DFT results

Zr3STe5 (P3m1) by HSE06 (remark: doubtful: it includes the strain energy of another functional's geometry) → formation energy -1.2 eV per atom
GaAl2P3 (C222) by PET-OMAD-S (machine-learned potential) → formation energy -0.5 eV per atom
ordered Sc0.6Al0.4N (I4/mmm) by r²SCAN → formation energy -1.8 eV per atom
Ti3MoGe2 (P-3m1) by PET-OMat-S (machine-learned potential) → formation energy -0.5 eV per atom
Hg3BeSeTe3 (Pmm2) by r²SCAN-L → formation energy -0.2 eV per atom
Li2CdSnTe4 (I-4) by PET-MAD-S 1.6+D3(BJ) (machine-learned potential) → formation energy -0.7 eV per atom
YCd2PO6 (R-3) by LDA → formation energy -2.3 eV per atom
Co2NiAl2 (R3m) by r²SCAN → formation energy -0.3 eV per atom
lithium orthovanadate (Li3VO4) (C2/m) by LDA → formation energy -2.5 eV per atom
Zr2Mo2C3Si (Imm2) by PET-MAD-S 1.6 (machine-learned potential) → formation energy -0.2 eV per atom
ZnIn2SiO6 (R3) by RPA@r²SCAN → formation energy -2.1 eV per atom
PbCdSSe (P3m1) by TM → formation energy -0.5 eV per atom
MgScInGa (Pmmm) by r²SCAN → formation energy -0.5 eV per atom
Sc5YN6 (Pmmm) by HSE06 (remark: doubtful: it includes the strain energy of another functional's geometry) → formation energy -2.0 eV per atom
ordered Mg0.5Cd0.5S0.75Te0.25 (R3m) by GGA-PBEsol → formation energy -0.8 eV per atom
iron monoaluminide (FeAl) (Cmcm) by r²SCAN+rVV10 → formation energy -0.1 eV per atom; vs measured: FeAl (Pm-3m): formation enthalpy -50 kJ/mol (thermochemical measurement)